Compound  Symmetry  System  Method  Remark  Calculated band gap [eV]  measured
PtSnTiSe₆  P312, trigonal  -  r²SCAN+rVV10  -  0.38  -
HgAcO₆I  P312, trigonal  under biaxial strain of +1% in the (101̄0) plane  HSE06  -  3.06  -
AuPtRuV  Pmmm, orthorhombic  -  PBEsol  -  0.00  -
SnNi₃CoY  P2/m, monoclinic  -  HSE06  -  0.00  -
CaLaAgSe3  P21/m  -  PBEsol  -  0.96  -
2H-SiC  P63mc  +3% shear strain between [1-100] and [11-20]  WC  -  2.03  unstrained SiC (2H, P63mc): band gap 3.2 eV
Zn₃BeSeTe₃  Amm2, orthorhombic  -  r²SCAN  -  1.63  -
Ta₃Ti₃C₂N₄  P3m1, trigonal  -  HSE06  -  0.00  -
GaIn₃Te₂SeS  Cm, monoclinic  -  LDA  -  0.35  -
CoPdO₂ delafossite  -  under biaxial strain of +1.2% in the (0001) plane  r²SCAN+SOC  -  0.00  unstrained CoPdO2 (R-3m): band gap 0 eV (a metal, no gap)
Cr₃VSe₃S₃  P1, triclinic  -  HISS  not the ground state  1.08  -
Rb2Cd2F4BrCl  I4mm  -  WC  -  2.95  -
Zr₂SSe₂Te  P3m1, trigonal  constrained to the Ge₂SSe₂Te lattice  HSE06  -  0.00  -
TiTaC₂  Pmmn, orthorhombic  -  HSE06  -  0.00  -
Nb4CN  I-4m2  -  AM05  -  0.00  -
ZnCdMg₂Se₄  P4̄m2, tetragonal  under biaxial strain of -2% in the (110) plane  r²SCAN+D3(BJ)  -  2.18  -